Ir2RhAl8 (Immm), (001) surface, 5.7 Å film by SOGGA (remark: doubtful: it includes the strain energy of another functional's geometry) → surface formation energy 2.01 J/m^2
cubic Laves phase YCo2, Ta-for-Y substitution (TaY), 1 in 8 by BEEF-vdW (remark: doubtful: it includes the strain energy of another functional's geometry) → ΔE_sub 0.79 eV
Cd5ZnS2Se4 (P31m), neutral Se monovacancy (VSe) (site 1 of 2), 36-atom cell, from the pure elements by PBEsol → formation energy 2.77 eV
ordered Cd0.25Hg0.25Zn0.5Te (Pmm2), Al-for-Zn substitution (AlZn), 1 in 8 by PET-MAD-S 1.6 (machine-learned potential) → ΔE_sub 0.08 eV
cubic perovskite rubidium nickel trifluoride, neutral F monovacancy (VF), 30-atom cell by PBEsol (remark: doubtful) → calculated max. energy gap near EF 0.581 eV
Sn3S4Se2 (R3) by rVV10 → single-crystal elastic constant C13 17.98 GPa, single-crystal elastic constant C33 32.55 GPa, single-crystal elastic constant C44 9.62 GPa, Poisson's ratio (Hill) 0.272
MgAg2Cu (I-4m2), (100) surface plane, 5.9 Å film by r2SCAN+rVV10 → surface formation energy 1.30 J/m^2
half-Heusler lithium zinc arsenide by PBEsol → cell volume per atom 16.9 Å³ per atom
Cu2SnTe3 (Imm2), (010) surface, 12.9 Å film by r²SCAN → calculated electronic band gap 0.00 eV
ScTiAl6 (P4/mmm) by PBEsol+DMFT → largest long-lived d-shell local moment in the paramagnetic state 0.151 Bohr magnetons, max. d-shell μ_inst 1.654 Bohr magnetons
Ga6N2P3As (P3m1), neutral P vacancy (site 1 of 3), 36-atom cell by r²SCAN (remark: doubtful: the moment doesn't fit the electron count, so bands are partly filled on this k-mesh) → calculated energy of the lowest unoccupied state relative to the highest occupied state 0.000 eV
Y2Ni3B6 (Cmmm) by LDA (remark: doubtful: it includes the strain energy of another functional's geometry) → formation energy from the elements -0.62 eV per atom
Nb3WPt2Al6 (R3m) by PBEsol → aggregate compressional wave velocity VP 6.130 km s⁻¹, polycrystalline transverse sound velocity 3.602 km s⁻¹, elastic Debye temperature θD 479.8 K
Ba8Bi5Se (I-4), neutral Ba monovacancy (VBa) (9-fold site), 28-atom cell, from the pure elements by N12 (remark: doubtful: it includes the strain energy of another functional's geometry) → formation energy 2.76 eV
ZrPd2Cu (I4/mmm), (100) surface plane, 7.9 Å film by PBEsol → work function 4.27 eV
Rb2NaRhCl6 (P-3m1) by SG4 → calculated direct band gap 1.888 eV
Hf5Te4 (I4/m), (110) surface plane, 22.5 Å film by r²SCAN → surface formation energy 0.53 J/m^2
ordered Sr2Pd3ZnAl3.5Ga0.5 (I-42m) by r²SCAN → mass per unit volume 5.663 g cm⁻³, mean nearest-neighbor separation 2.720 angstrom, unit-cell parameter a 6.247 angstrom, lattice parameter c 20.71 angstrom, mean interatomic distance between gallium and its 4 nearest neighbouring atoms 2.581 angstrom, mean interatomic distance between aluminum and its 4 nearest neighbouring atoms 2.562 angstrom
LaGe5 (Immm), neutral O interstitial, 24-atom cell by HISS → density of states within about 0.4 eV of the Fermi energy 0.314 states/eV per atom
IrRhGe4 (Fddd), In substituting for Ge, 1 in 16 by MS1 → density of states within about 0.4 eV of the Fermi energy 0.418 states/eV per atom
Sr5Ga2Bi (I4/mcm) by HSE06 → single-crystal elastic constant C33 29.79 GPa, single-crystal elastic constant C44 19.52 GPa, Poisson's ratio (Hill) 0.262
ZrTi2GeO8 (Cmm2), (100) surface plane, 9.7 Å film by PBEsol → conduction band minimum below the vacuum level 6.18 eV
Nb4Au (C2/m), (001) surface plane, 21.7 Å film by HSE06 (remark: doubtful: it includes the strain energy of another functional's geometry) → surface formation energy 2.27 J/m^2
Na2Cu2CrTe4 (C2/m), (010) surface plane, 4.0 Å film by r²SCAN → mean nearest-neighbor separation 2.620 angstrom, height difference between the highest and lowest nuclei in the film 4.288 angstrom, closest atom–atom distance 2.400 angstrom
alpha-divanadium pentoxide, As-for-O substitution (As_O) (2-fold site), 1 in 20 by HSE06 (remark: doubtful) → calculated max. energy gap near EF 0.964 eV [experiment: undoped V2O5 (orthorhombic layered (Pmmn)): optical gap 2.3 eV (single crystal, 300 K, transmission EELS)]
Y8GeP3Se4 (R-3m), S-for-P substitution (SP), 1 in 6 by r²SCAN → ΔE_sub -0.62 eV
Ba3Nb2O7 (I4/mmm) by HSE06 → density of states within about 0.4 eV of the Fermi energy 0.204 states/eV per atom
Ga4NPAs2 (I-42m), Al-for-Ga substitution (AlGa), 1 in 16 by HSE06 → calculated max. energy gap near EF 1.079 eV, calculated energy of the lowest unoccupied state relative to the highest occupied state 1.079 eV
In2S3 (R-3c), Au substituting for In, 1 in 12 by HSE06 (remark: doubtful: it includes the strain energy of another functional's geometry) → ΔE_sub 2.85 eV
Sn5Ge4Si3 (Cm), Bi-for-Sn substitution (BiSn) (next to 1 Ge and 3 Sn), 1 in 15 by SG4 → density of states within about 0.4 eV of the Fermi energy 0.234 states/eV per atom
alpha-diplatinum silicide by optB86b-vdW (remark: doubtful) → density of states within about 0.4 eV of the Fermi energy 0.275 states/eV per atom
B6C (R-3m) by LDA → density of states within about 0.4 eV of the Fermi energy 0.164 states/eV per atom